ScCuS$_{2}$ (P3m1) | WC (remark: doubtful: it includes the strain energy of another functional's geometry) | enthalpy of formation -1.4 eV atom⁻¹
half-Heusler LiZnN | DFT (LDA) | enthalpy of formation -0.5 eV atom⁻¹ [observed: formation enthalpy -137 kJ/mol (powder, high-temperature oxide melt drop solution calorimetry)]
CuPt-ordered InAlP2 (R3m) | DFT-r2SCAN | V/N 23 Å³/atom
ScGa$_{2}$AlN$_{4}$ (P$\bar{4}$m2) | DFT-PBEsol | m$_{e}$* 0.29 m_e